Calculated properties

compound & space group & system & experiment & method & remark & atomic volume [A^3/atom] \\
\hline
ScBi2FeO6 & R3 & +1% biaxial strain in the (0001) plane & - & PBEsol & not the ground state & 13 \\
Ge8 Pd1 Y4 & Pmm2, orthorhombic & pressurized to 5 GPa & - & PBEsol & - & 19 \\
NiAs-type chromium antimonide & - & pressurized to 15 GPa & CrSb (P63/mmc) at ambient pressure: volume = 19.88 Å³/atom (diffraction) & PBEsol & - & 17 \\
MgTiO3 & P4mm & - & MgTiO3 (R-3): volume = 10.25 Å³/atom (diffraction) & PBEsol & - & 12 \\
ZnPbS2 & P4/mmm & - & - & PET-OMat-S (machine-learned potential) & - & 22 \\
NiAl & P-6m2 & - & NiAl (Pm-3m): volume = 11.96 Å³/atom (diffraction) & PBE & - & 13 \\
Ta2NbV3N6 & P-6 & +1% biaxial strain in the (0001) plane & - & PBEsol & - & 10 \\
Rb$_2$SiF$_6$ (rubidium hexafluorosilicate) & Fm-3m, cubic & [111] axis strained uniaxially by +0.5% & - & vdW-DF & - & 17 \\
Fe8Co5Pd3 & Cmm2 & -3% biaxial strain in the (001) plane & - & PET-OMat-S (machine-learned potential) & - & 12 \\
Al1 Bi1 O3 & R3m, rhombohedral & - & - & PBEsol & - & 11 \\
Ge1 O6 Si2 & C2, monoclinic & - & - & rigid-ion Morse (force field) & - & 14 \\
PbNbCSn & P3m1 & - & - & PET-OMat-S (machine-learned potential) & - & 22 \\